DFT results

Formula, Symmetry, Method, Shear modulus [GPa], Young's modulus [GPa], Poisson ratio, Density [g/cm³], Hydrostatic bulk modulus [GPa], Universal anisotropy index, lab value
Bi12O16F5, P-1, DFT-r2SCAN, 26.0, 66.6, 0.28, 9.05, 46.0, 2.0, -
ScInW2O8, P-3m1, r2SCAN+U, 19.2, 49.3, 0.29, 5.05, 32.7, 1.0, -
Os3MnLa5O16, P-1, r2SCAN+U, 61.8, 163, 0.32, 8.05, 149, 0.24, -
FePt, C2/m, DFT-r2SCAN, 61.2, 167, 0.36, 14.9, 195, 2.4, "FePt (L1_0 tetragonal, P4/mmm): bulk modulus = 231 GPa (300 K, high-pressure synchrotron powder XRD); FePt (P4/mmm): shear modulus = 90.5 GPa (293 K, electromagnetic acoustic resonance), Young's modulus = 237.2 GPa (293 K, electromagnetic acoustic resonance), Poisson's ratio = 0.31 (293 K, electromagnetic acoustic resonance); FePt (tetraferroplatinum, P4/mmm): density = 15.07 g/cm³"
Pt4Zr3, R-3, DFT-r2SCAN, 38.4, 108, 0.40, 13.8, 188, 0.59, -
Sc4Ge3, I-43d, DFT-r2SCAN, 55.5, 137, 0.24, 4.69, 87.4, 0.23, -
Ni6Fe5Ge, Immm, DFT-r2SCAN, 79.1, 208, 0.31, 8.59, 181, 1.1, -
MgGeP2O8, C2/m, DFT-r2SCAN, 78.6, 187, 0.19, 3.79, 85.1, 0.95, -
AuScY, P-62m, DFT-r2SCAN, 23.6, 64.5, 0.37, 7.67, 81.5, 4.5, -
Sc4IrPt2Zn, R-3m, DFT-r2SCAN, 55.6, 147, 0.32, 9.79, 136, 0.09, -
Al11PtMg17, Cm, DFT-r2SCAN, 26.9, 69.9, 0.30, 2.68, 58.1, 0.56, -
W4Nb4Ta, I4/mmm, DFT-r2SCAN, 71.0, 193, 0.36, 14, 233, 0.42, -